When Cu2SnCl6 (space group R3) is calculated with r²SCAN+D3(BJ), the formation energy is -0.93 eV/atom.
We ran GGA-PBEsol on PtN₂ (platinum pernitride) (space group No. 205) (+2.4% biaxial strain in the (001) plane, other dimensions held) (remark: without LO-TO splitting) and found that its highest zone-center phonon frequency is 874 cm-1. In the lab, unstrained PtN2 (Pa-3) shows a highest zone-centre phonon of 892 cm⁻¹ (Raman).